formula, symmetry, case, method, remark, result, lab value
CdZn5S4Se2, Pm, -, WC, -, calculated width of the largest electronic gap close to EF 1.316 eV; calculated ε(lowest unoccupied) − ε(highest occupied) 1.316 eV, -
Rb2KOCl, No. 63, "neutral missing rubidium atom (v(Rb)), 30-atom cell", HSE, -, calculated width of the largest electronic gap close to EF 1.898 eV; calculated ε(lowest unoccupied) − ε(highest occupied) 0.271 eV; total magnetization of the cell 1 μB; largest local spin magnetic moment μ_spin 0.509 μB, -
Ba3Se2Po, No. 164, "neutral hydrogen interstitial (H(i)), 24-atom cell", HSE06+SOC, "doubtful: the run may have ended in a false, metastable or unconverged electronic or spin state", calculated width of the largest electronic gap close to EF 0.665 eV; calculated ε(lowest unoccupied) − ε(highest occupied) 0.000 eV; total magnetization of the cell 0.477 μB; largest orbital moment magnitude on any atom 0.011 μB, -
SrRu2O6, P-31m, "Os substituting for Ru, 1 in 6", r²SCAN50, -, calculated width of the largest electronic gap close to EF 5.698 eV; calculated ε(lowest unoccupied) − ε(highest occupied) 5.698 eV; total magnetization of the cell 0.000 μB; largest local spin magnetic moment μ_spin 1.990 μB, "undoped SrRu2O6 (P-31m): band gap = 0.4 eV (single crystal, 10 K, Ru L3 RIXS)"
ZrSnS3Se, No. 12, "neutral missing zirconium atom (v(Zr)), 24-atom cell", B3PW91, -, calculated width of the largest electronic gap close to EF 1.104 eV; calculated ε(lowest unoccupied) − ε(highest occupied) 1.104 eV, -
HfTi2GeO8, No. 8, "indium substitutional on titanium (In(Ti)) (5-fold site), 1 in 6", DD-r²SCANH, -, calculated width of the largest electronic gap close to EF 4.060 eV; calculated ε(lowest unoccupied) − ε(highest occupied) 4.060 eV; total magnetization of the cell 1 μB; largest local spin magnetic moment μ_spin 0.879 μB, -
BaLa2S4, No. 122, "chlorine substitutional on sulfur (Cl(S)), 1 in 16", HSE, -, calculated width of the largest electronic gap close to EF 2.988 eV; calculated ε(lowest unoccupied) − ε(highest occupied) 0.000 eV, -
Ga2AlPAs2, No. 8, "antimony substitutional on arsenic (Sb(As)), 1 in 10", MS1, -, calculated width of the largest electronic gap close to EF 1.653 eV; calculated ε(lowest unoccupied) − ε(highest occupied) 1.653 eV, -
Li3ScB2O6, No. 14, -, GGA-PBEsol, -, calculated width of the largest electronic gap close to EF 4.695 eV; calculated ε(lowest unoccupied) − ε(highest occupied) 4.695 eV, -
ordered Si0.5Ge0.5, No. 115, "tin substitutional on germanium (Sn(Ge)) (next to 2 Ge and 2 Si), 1 in 32", evGW0@PBEsol, -, calculated width of the largest electronic gap close to EF 0.593 eV; calculated ε(lowest unoccupied) − ε(highest occupied) 0.593 eV, "Si0.5Ge0.5 (alloy, amorphous): optical gap = 1.45 eV (film, hydrogenated a-Si,Ge:H, about 50 at.% Ge, glow discharge, Tauc plot)"
Zn2TiO4, P4322, -, LDA+U, -, calculated width of the largest electronic gap close to EF 2.714 eV; calculated ε(lowest unoccupied) − ε(highest occupied) 2.714 eV, "Zn2TiO4 (cubic inverse spinel, Fd-3m): optical gap = 3.56 eV (direct Tauc plot, phase assigned within multiphase powder, diffuse reflectance Tauc plot)"
clinopyroxene MgGeO3, C2/c, -, HSE, -, calculated width of the largest electronic gap close to EF 4.589 eV; calculated ε(lowest unoccupied) − ε(highest occupied) 4.589 eV, "MgGeO3 (Pbca): optical gap = 5.68 eV (polycrystal, 295 K, diffuse reflectance)"
HgZn5S3Se3, No. 6, "neutral missing selenium atom (v(Se)) (site 2 of 3), 24-atom cell", HSEsol, -, calculated width of the largest electronic gap close to EF 1.856 eV; calculated ε(lowest unoccupied) − ε(highest occupied) 1.856 eV, -
delafossite AgAlO2, R-3m, "Cu substituting for Al, 1 in 7", DD-r²SCANH, doubtful, calculated width of the largest electronic gap close to EF 2.047 eV, "undoped AgAlO2 (3-layer polytype, R-3m): band gap = 3.2 eV (powder, diffuse reflectance)"
NaYP2O7, P21, "Si substituting for P (site 1 of 2), 1 in 8", HSE, -, calculated width of the largest electronic gap close to EF 5.034 eV; calculated ε(lowest unoccupied) − ε(highest occupied) 1.973 eV; total magnetization of the cell 1 μB; largest local spin magnetic moment μ_spin 0.445 μB, -
Mg3VO4, No. 65, "calcium substitutional on magnesium (Ca(Mg)) (site 1 of 2), 1 in 12", GGA-PBEsol, -, calculated width of the largest electronic gap close to EF 0.317 eV; calculated ε(lowest unoccupied) − ε(highest occupied) 0.317 eV, -
ordered Mg0.625Cd0.375S, No. 81, -, WC, -, calculated width of the largest electronic gap close to EF 2.434 eV; calculated ε(lowest unoccupied) − ε(highest occupied) 2.434 eV, -
ZrMoSe4, -, sheet, LDA, -, calculated width of the largest electronic gap close to EF 0.229 eV; calculated ε(lowest unoccupied) − ε(highest occupied) 0.229 eV, -
MgV2HfO6, No. 146, -, r²SCAN+D3(BJ)-ATM, -, calculated width of the largest electronic gap close to EF 0.371 eV; calculated ε(lowest unoccupied) − ε(highest occupied) 0.052 eV, -
bismuth tantalate, No. 2, "hafnium substitutional on tantalum (Hf(Ta)) (site 2 of 2), 1 in 4", SOGGA11, "doubtful: the moment doesn't fit the electron count, so bands are partly filled on this k-mesh", calculated width of the largest electronic gap close to EF 2.740 eV; calculated ε(lowest unoccupied) − ε(highest occupied) 0.000 eV, "undoped BiTaO4 (P-1): band gap = 3.06 eV (powder, UV-vis diffuse reflectance)"
Li2MgZrSe4, No. 10, "neutral missing zirconium atom (v(Zr)), 32-atom cell", TASK, -, calculated width of the largest electronic gap close to EF 2.023 eV; calculated ε(lowest unoccupied) − ε(highest occupied) 0.000 eV, -
Bi2Ge3O9, No. 176, "ruthenium substitutional on germanium (Ru(Ge)), 1 in 6", OFR2, doubtful, calculated width of the largest electronic gap close to EF 1.285 eV, -
rubidium indium molybdate, No. 164, "neutral missing oxygen atom (v(O)) (3-fold site), 36-atom cell", HISS, -, calculated width of the largest electronic gap close to EF 4.173 eV; calculated ε(lowest unoccupied) − ε(highest occupied) 4.173 eV, -
ZnAlNO, Pca21, -, B1WC, -, calculated width of the largest electronic gap close to EF 3.494 eV; calculated ε(lowest unoccupied) − ε(highest occupied) 3.494 eV, -